Formula; Symmetry; Case; measured; Theory; Remark; Result
ordered Si₀.₅Ge₀.₅BiSe₃; P31m; -; -; HSE06+D3(BJ); -; CBM effective mass 0.28 m_e
ilmenite-type NbLiO₃; -; -; NbLiO3 (R3c): optical gap 3.79 eV; QSGW; -; theoretical band gap E_g 6.99 eV
Al₆AgTi; P4/mmm; -; -; EAM (force field); doubtful: the cell is unstable against strain in DFT; "elastic modulus C44 28.83 GPa; Poisson's ratio (Voigt–Reuss–Hill average) 0.358"
ordered GaP₀.₄As₀.₄Sb₀.₂; R3m; +1% equibiaxial strain in (101̄0); -; DFT (PBEsol); -; lowest optical phonon frequency at Γ (imaginary shown as negative) 38.15 cm^-1
Al2PAs; C2/m; -; -; TM; doubtful: it includes the strain energy of another functional's geometry; enthalpy of formation -0.17 eV/atom
N; C2/c; at a pressure of 2 GPa; N2 (Pa-3): optical gap 8.5 eV (film, 6 K, VUV absorption); r2SCAN+D3(BJ); -; theoretical band gap E_g 7.26 eV
MnZrBa₂O₆; Fm3̄m; -; -; DFT (PBEsol); "not the ground state; doubtful"; CBM effective mass 0.82 m_e
Co₂CsP₂; I4/mmm; -1.6% [001] uniaxial strain; -; PET-OMat-S (machine-learned potential); -; mean atomic volume 20.0 Å³/atom
GaNiMo₂; F4̄3m; -; -; DFT (PBEsol); -; enthalpy of formation 0.08 eV/atom
Cu₃TiS₄; P4̄3m; -; -; WC; -; theoretical band gap E_g 0.00 eV
GaIrV; P6̄2m; -; -; HSE06 hybrid DFT; -; enthalpy of formation -0.60 eV/atom
Au₂Pt; Cmcm; -; -; DFT (PBEsol); -; electrical resistivity at 300 K 3.8 μΩ-cm
Cu₂Pt₃; R3̄m; -; -; PET-OMat-S (machine-learned potential); -; "elastic modulus C44 48.98 GPa; Poisson's ratio (Voigt–Reuss–Hill average) 0.338; longitudinal acoustic velocity (polycrystalline average) 4.240 km s⁻¹; speed of sound (shear waves, polycrystal) 2.097 km s⁻¹; elastic Debye temperature θ_D 288.9 K"
Li2O; Fm-3m; +1.5% uniaxial strain along [001]; -; rigid-ion Morse (force field); -; lowest optical phonon frequency at Γ (imaginary shown as negative) 478.4 cm^-1
BiIn₂S; R3̄m; -; -; HSE06 hybrid DFT; doubtful: it relaxed to a cell whose proportions differ from the given one's by over 8%; "N(E) within ~0.2 eV of E_F 0.359 states/eV per atom; mean Fermi velocity ⟨v_F⟩ 9.622 10⁵ m/s; Hill-averaged shear modulus G_H 11.52 GPa; modulus of elasticity (Hill average) 32.24 GPa; elastic modulus C11 66.74 GPa; elastic modulus C12 46.73 GPa"
Au₂Mn; Immm; -; Au2Mn (tetragonal, I4/mmm): ordered moment 3.04 μB (for Mn, 290 K); PBEsol+SOC; -; "N(E) within ~0.2 eV of E_F 0.326 states/eV per atom; largest local magnetic moment (spin contribution) 3.840 μ_B; highest atom-resolved orbital moment m_L in absolute value 0.014 μ_B"
LiScSe₂; R3m; -; -; DFT (PBEsol); -; mean atomic volume 22.1 Å³/atom
ordered Zn₀.₂₅Cd₀.₇₅ZrBi; I4mm; -; -; r2SCAN meta-GGA; -; N(E) within ~0.4 eV of E_F 0.460 states/eV per atom
Al₂NiRh; Cmmm; -; -; HSE06 hybrid DFT; doubtful: it relaxed to a cell whose proportions differ from the given one's by over 8%; "N(E) within ~0.2 eV of E_F 0.279 states/eV per atom; mean Fermi velocity ⟨v_F⟩ 8.146 10⁵ m/s"
AgSnSb; F-43m; -; -; DFT (PBEsol); -; mean atomic volume 25.5 Å³/atom
CdPbBr₂I₂; C2/m; -; -; rVV10; -; mean atomic volume 36.1 Å³/atom
Ba2CuO4; I4/mmm; -; -; DFT (PBEsol); -; electrical resistivity at 300 K 76.6 μΩ-cm
ZnGeO₃ ilmenite; -; -; -; evGW@r2SCAN; -; theoretical E_g^dir 5.698 eV
Cu₂LuLaO₂Se₂; P4mm; +2% equibiaxial strain in (100); -; DFT (PBEsol); without LO-TO splitting; highest phonon wavenumber at q = 0 (without LO–TO splitting) 487 cm^-1
AlAu₄; I4/m; -; AlAu4 (P213): volume 16.59 Å³/atom (diffraction); PET-OMAD-S (machine-learned potential); -; mean atomic volume 16.5 Å³/atom
SrMg2Ti2O7; Imm2; at 4 GPa; -; r2SCAN meta-GGA; -; mean atomic volume 10.8 Å³/atom
Sr₃STe₂; P3̄m1; -; -; ωB97X; -; theoretical band gap E_g 6.85 eV
ScRb₂Cl₅; P4/mmm; -; -; PET-OMat-S (machine-learned potential); without LO-TO splitting; highest phonon wavenumber at q = 0 (without LO–TO splitting) 303 cm^-1
GaPd₂AlSr; I4̄m2; -; -; DFT (PBEsol); doubtful; "Drude plasma energy ħω_p along the c axis 4.063 eV; ρλ along the c-axis 23.25 10⁻¹⁶ Ω m²"
SnIn₃; I4/mmm; -; -; DFT-LDA; doubtful; N(E) within ~0.2 eV of E_F 0.413 states/eV per atom
Cd2RuZn3; R-3m; -; -; DFT (PBEsol); -; mean atomic volume 15.7 Å³/atom
AgPt₂Sc; I4/mmm; -; -; DFT (PBEsol); -; "ρ_0λ averaged over transport directions 13.70 10⁻¹⁶ Ω m²; ρ_0λ within the basal plane 14.79 10⁻¹⁶ Ω m²; ρλ along the c-axis 11.93 10⁻¹⁶ Ω m²; Poisson's ratio (Voigt–Reuss–Hill average) 0.318; longitudinal acoustic velocity (polycrystalline average) 4.469 km s⁻¹; speed of sound (shear waves, polycrystal) 2.310 km s⁻¹"